EuRh3B (Pm-3m): calculated and measured properties

Volume. Calculations give 14.83 Å³/atom with r2SCAN+rVV10, 15.23 Å³/atom with DFT-PBE and 15 Å³/atom with DFT-r2SCAN. In the lab it is 14.69 Å³/atom (diffraction).